Computed values

crystal; space group; case; method; result; lab value
monoclinic Hg3O2Cl2; P2_1/c, monoclinic; -; r2SCAN+D4; computed Eg 0.5 eV; -
Cs2LiBi; Cmcm; -; HSE06; computed Eg 1.1 eV; -
orthorhombic Zr3Ni4Ge4; Immm, orthorhombic; -; r2SCAN; mean atomic volume 15 A^3/atom; -
monoclinic CsCuFe2S4; C2, monoclinic; -; r2SCAN; "ρ 3.45 g/cm3; E_coh per atom 3.92 eV/atom"; -
tetragonal TlNbOBr4; P4, tetragonal; -; r2SCAN+rVV10; "ρ 5.20 g/cm3; formation energy with respect to competing phases 42 meV per atom; E_coh per atom 3.93 eV/atom"; -
orthorhombic CoB; Cmcm, orthorhombic; spin polarization neglected; PBE; mean atomic volume 8 A^3/atom; CoB (Pnma): volume 7.86 Å³/atom (diffraction)
trigonal Y2AgGa3; P3m1, trigonal; -; r2SCAN; computed Eg 0.0 eV; -
orthorhombic CsCuCdS2; Cmme, orthorhombic; -; r2SCAN+rVV10; "modulus of elasticity in shear 12 GPa; Young's modulus 31 GPa"; -
hexagonal Sc3SnB4; P-6m2, hexagonal; -; PBE; computed Eg 0.0 eV; -
BaSi2O5; P-3; -; r2SCAN+rVV10; mean atomic volume 14 A^3/atom; BaSi2O5 (Pnma): volume 15.05 Å³/atom (diffraction)
tetragonal V2OSe2; I4/mmm, tetragonal; -; r2SCAN+rVV10; mean atomic volume 18 A^3/atom; -
cubic Co3RhN; Pm-3m, cubic; -; PBE; computed Eg 0.0 eV; -